r2SCAN predicts that NbRuIrCo [Pmmm] (-1.6% biaxial strain in the (001) plane) (remark: without LO-TO splitting) has a top zone-centre optical mode of 219 1/cm.
In experiments on unstrained InVO4 (Cmcm), the highest zone-centre phonon is 918 cm⁻¹ (Raman). HSE06 predicts that indium orthovanadate [I41/a] (at the lattice parameters of ScVO4) (remark: without LO-TO splitting) has a top zone-centre optical mode of 890 1/cm.
PBEsol+DMFT predicts that V3S2 [I4/mmm] (at the lattice parameters of Ta3S2) has a highest long-lived on-site d-electron moment in the paramagnetic (PM) phase of 0.541 Bohr magnetons, a maximum instantaneous local moment of a d shell of 2.010 Bohr magnetons and a mass enhancement m*/m of 1.510.
r2SCAN gives ordered Mg0.25Zn0.75Te [P-43m] (-3% biaxial strain parallel to (110)) an E(ε) − E(0) of 14.42 meV atom⁻¹ and a mean in-plane stress (negative in compression) of -2.594 GPa.
PBEsol predicts that Ti3Pt2CoAl3 [P-62m] has a softest optical mode frequency at q = 0 (negative if unstable) of 98.47 1/cm.
r2SCAN gives Ba2ZrSnN4 [I-4] a m_h* (harmonic average over directions) of 1.003 m_e.
BEEF-vdW predicts that ordered WSi0.75Ge1.25 [Imm2] has an average volume per atom of 14.8 Å^3/atom.
PBEsol gives rock-salt zirconium(IV) carbide (under uniaxial strain of +2% in the [111] direction) a near-Fermi-level density of states (DOS, window half-width ≈ 0.2 eV) of 0.154 states/eV per atom, an average Fermi velocity of 5.312 10⁵ m/s, an E(ε) − E(0) of 6.059 meV atom⁻¹ and an applied uniaxial stress (σ > 0 for tension) of 7.712 GPa.
B3LYP predicts that SrO2 [Cmcm] (-2% uniaxial strain along [100]) has a theoretical bandgap energy of 4.72 eV.
r2SCAN predicts that BaLa2SnO6 [R3] (remark: without LO-TO splitting) has a top zone-centre optical mode of 568 1/cm.
Experiment gives unstrained ZnS (P63mc) a volume of 19.81 Å³/atom (diffraction). PET-OMat-S (machine-learned potential) gives wurtzite zinc monosulfide (under uniaxial strain of +2.25% in the [1-100] direction) an average volume per atom of 20.4 Å^3/atom.
GW (G₀W₀@PBE) predicts that RbBaSrO6Br [R3m] has a theoretical minimum vertical band gap of 3.230 eV.
PET-OMat-S (machine-learned potential) gives Nb5Ru [P4/mmm] (+0.8% uniaxial strain along [100]) an average volume per atom of 17.6 Å^3/atom.
HSE06 predicts that K3AgO2 [Ibam] has a theoretical minimum vertical band gap of 3.071 eV.
LDA predicts that Al4ZrTiO10 [Amm2] (remark: doubtful: it includes the strain energy of another functional's geometry) has a formation enthalpy of -3.47 eV per atom.
r2SCAN predicts that ZrTa2C2 [Immm] has a mass per unit volume of 11.36 g/cm³, a ⟨d_NN⟩ of 2.205 angstrom, a lattice parameter along the a axis of 3.239 angstrom, a b of 4.339 angstrom, a c-axis lattice parameter of 9.930 angstrom and a ⟨d⟩ from the Zr site to its 4 NNs of 2.335 angstrom.
SOGGA11-X gives Al2Se5 [I4/m] (+2% uniaxial deformation along [100], cell otherwise fixed) a theoretical bandgap energy of 3.86 eV.
PET-OMat-S (machine-learned potential) predicts that Rh6SnSb [Fm-3m] (remark: without LO-TO splitting) has a top zone-centre optical mode of 220 1/cm.
MACE-MPA-0 (machine-learned potential) gives Ga3AlN3P [P3m1] a formation enthalpy of -0.55 eV per atom.
DD-RSH-CAM gives Ag4HfTe3S [Cm] a theoretical minimum vertical band gap of 2.645 eV.
When AgCN (R3m) is measured, the highest zone-centre phonon is 2164 cm⁻¹ (powder, infrared spectroscopy). rVV10 gives silver(I) cyanide [P6mm] (remark: doubtful: it relaxed to a cell whose proportions differ from the given one's by over 8%; without LO-TO splitting) a top zone-centre optical mode of 2204 1/cm.
PET-MAD-S 1.6 (machine-learned potential) gives Cd2ZnTe3 [P3m1] an orientation-averaged phonon thermal conductivity at 300 K of 4.668 W/m-K, a κ_L (⊥ c, 300 K) of 4.886 W/m-K, a phonon thermal conductivity along the c-axis at 300 K of 4.234 W/m-K and an average lattice thermal conductivity of the isotopically pure crystal at 300 K of 4.754 W/m-K.
PBEsol gives YRh2Sn [I4/mmm] (remark: without LO-TO splitting) a top zone-centre optical mode of 213 1/cm.
r2SCAN predicts that CsRbLiRhBr6 [P3m1] (remark: doubtful) has a m_e* of 1.24 m_e.
PBEsol predicts that ordered In0.5Ga0.5Sb [Pmm2] (remark: without LO-TO splitting) has a top zone-centre optical mode of 156 1/cm.
r2SCAN gives MgV2Se4 [C2/m] (remark: doubtful: a missing or small moment may come from starting with too little spin, or none) a near-Fermi-level density of states (DOS, window half-width ≈ 0.2 eV) of 0.503 states/eV per atom.
As measured, unstrained SrMn2As2 (trigonal CaAl2Si2-type, P-3m1) has an ordered moment of 3.6 μB (for Mn, neutron diffraction). LDA predicts that SrMn2As2 [P-3m1] (at the lattice parameters of SrMn2P2) has a near-Fermi-level density of states (DOS, window half-width ≈ 0.2 eV) of 0.700 states/eV per atom, a spin polarisation near the Fermi level of 22.79 % and a largest local spin magnetic moment μ_spin of 1.596 Bohr magnetons.
PBEsol gives Nb6C3N [R3] a near-Fermi-level density of states (DOS, window half-width ≈ 0.2 eV) of 0.535 states/eV per atom, an arithmetic mean of the Voigt and Reuss shear moduli of 126.5 GPa, a modulus of elasticity (Hill average) of 329.6 GPa, an elastic stiffness constant C11 of 454.9 GPa, an elastic stiffness constant C12 of 169.3 GPa and an elastic stiffness constant C13 of 205.7 GPa.
HSE06 gives InGa4Al3P8 [R3m] a formation enthalpy of -0.56 eV per atom.
r2SCAN gives Sc5InN6 [Pmmm] (remark: without LO-TO splitting) a top zone-centre optical mode of 650 1/cm.
PBEsol+D3 predicts that rock-salt MgSe [Fm-3m] (-1.5% uniaxial strain along [111]) has an average volume per atom of 20.1 Å^3/atom.
PBEsol gives LaSi2Al2 [I4/mmm] a formation enthalpy of -0.44 eV per atom.